crystal & space group & system & functional & remark & highest zone-center phonon [cm-1] & measured \\
\hline
tetragonal Ga₃InP₂Sb₂ & No. 115 & - & PET-MAD-S 1.6 (machine-learned potential) & without LO-TO splitting & 326 & - \\
monoclinic Al₄AsInSb₄ & No. 8 & - & r²SCAN & without LO-TO splitting & 335 & - \\
orthorhombic AlGa₃P₂Sb₂ & No. 35 & uniaxial strain ∥ [001]: +4.5% & PBEsol & without LO-TO splitting & 378 & - \\
cubic magnesium hexafluorostannate & No. 225 & - & PET-MAD-S 1.6 (machine-learned potential) & without LO-TO splitting & 663 & - \\
monoclinic BrIIn₂Te₂ & No. 8 & - & r2SCAN+D3(BJ) & without LO-TO splitting & 233 & - \\
monoclinic As₆SiSn₅ & No. 8 & - & rVV10 & without LO-TO splitting & 348 & - \\
tetragonal SbSc₂Te & No. 123 & - & r²SCAN & without LO-TO splitting & 214 & - \\
SiAs & I4mm & on the lattice of GeAs & r²SCAN & without LO-TO splitting & 328 & - \\
monoclinic Pb₄S₂SeTe & No. 8 & - & MACE-MPA-0 (machine-learned potential) & doubtful: it relaxed to a cell whose proportions differ from the given one's by over 8%; without LO-TO splitting & 187 & - \\
orthorhombic NO₂ScTi & No. 24 & - & PBEsol & without LO-TO splitting & 864 & - \\
2H-tungsten diselenide & - & uniaxial strain ∥ [0001]: -2% & rev-vdW-DF2 & without LO-TO splitting & 301 & unstrained WSe2 (P63/mmc): highest zone-centre phonon = 310 cm⁻¹ (resonant Raman scattering) \\
rhombohedral Cs₂O₈PbSe₂ & No. 166 & at the lattice parameters of Rb₂PbSe₂O₈ & PBEsol & without LO-TO splitting & 897 & - \\